{"compound": "Cu2GeS3", "space_group": "Imm2, #44", "lab value": "Cu2GeS3 (Cc): formation enthalpy = -213.7 kJ/mol (298 K, EMF with Cu4RbCl3I2 solid electrolyte)", "method": "r2SCAN meta-GGA", "E_form [eV per atom]": -0.41}
{"compound": "corundum Al2O3", "space_group": "R-3c, #167", "system": "migration of the S_{O}–v_{O} pair, q=+2", "method": "r2SCAN meta-GGA", "3D migration energy barrier Em [eV]": 2.32, "highest TS energy among impurity hops [eV]": 2.32}
{"compound": "MgSnAsP", "space_group": "I2_12_12_1, #24", "system": "Cr dopant on a Sn site (Cr_{Sn})", "method": "r2SCAN+rVV10 with HSE06 band edges", "luminescence band width at 300 K for capture of a hole by the defect with charge -1 [eV]": 0.23}
{"compound": "quadruple perovskite YCu3Mn4O12", "lab value": "volume = 9.63 Å³/atom (diffraction)", "method": "r2SCAN meta-GGA", "average volume per atom [Å³/atom]": 9.5}